Formula & Symmetry & Case & Method & Remark & Result & expt. \\
\hline
Cu2NCl & C2 & - & DFT-PBEsol & - & ΔH_f 0.26 eV atom⁻¹ & - \\
InGaAl2O6 & R3 & -2.4% biaxial strain in the (10-10) plane & DFT-PBEsol & - & electron effective mass m* 0.31 m₀ & - \\
PbSnZr2O6 & R3m & - & SevenNet-0 (machine-learned potential) & without LO-TO splitting & maximum zone-center phonon frequency (no LO-TO splitting) 740 1/cm & - \\
WMo3S6Se2 & Cm & - & TASK & - & electron effective mass m* 0.67 m₀ & - \\
KLaZr2O6 & I-42m & +1.2% biaxial strain in the (001) plane & DFT-r2SCAN & - & electron effective mass m* 1.65 m₀ & - \\
K4InTaCl12 & R-3m & -1.5% biaxial strain in the (0001) plane & HSE06@PBE & - & calculated band gap 3.08 eV & - \\
SnBiSbS4 & - & sheet & DFT-PBEsol & doubtful & E_vac − E_CBM 5.14 eV & - \\
Zn2InAl3O8 & Cm & -1.5% biaxial strain in the (010) plane & SevenNet-0 (machine-learned potential) & - & E_strained − E_unstrained 4.056 meV per atom; mean in-plane normal stress in the tension-positive convention -3.983 GPa & - \\
K3TaO8 & I-42m & +1.5% biaxial strain in the (001) plane, other dimensions held & DFT-r2SCAN & - & electron effective mass m* 1.45 m₀ & - \\
SrNiIn4 & Cmcm & - & DFT-PBE & - & volume per atom 24.2 Å3/atom & - \\
Co3NiSi8 & Cmmm & +1% biaxial strain in the (010) plane & PET-OMAD-S (machine-learned potential) & - & volume per atom 12.7 Å3/atom & - \\
SrIn2S4 & Cccm & +3% shear strain between [010] and [100] & DFT-PBE & - & m_h* (harmonic average over directions) 0.936 m₀; E_strained − E_unstrained 1.236 meV per atom; shear stress τ 0.497 GPa & - \\
TaNb3P4 & C2 & - & DFT-PBEsol & - & a 4.689 Å; b lattice parameter 11.30 Å; lattice parameter c 4.689 Å; density 7.800 g/cc; average distance from each atom to its closest neighbor 2.515 Å; ∠(a, c) of the conventional cell 90.18 deg & - \\
CaHfAg7Hg3 & Pm & - & MACE-MPA-0 (machine-learned potential) & - & G_VRH 17.06 GPa; aggregate Young's modulus Y (VRH) 46.44 GPa & - \\
MgGeO3 & C2/m & +1.5% biaxial strain in the (001) plane & DFT-PBE & - & calculated lowest direct bandgap 2.381 eV & unstrained MgGeO3 (Pbca): optical gap = 5.68 eV (polycrystal, 295 K, diffuse reflectance) \\
Ti2Mo2SeTe7 & P3m1 & -2.4% biaxial strain in the (0001) plane & rev-vdW-DF2 & - & out-of-plane strain ε_⊥ for the (0001) orientation 2.393 % & - \\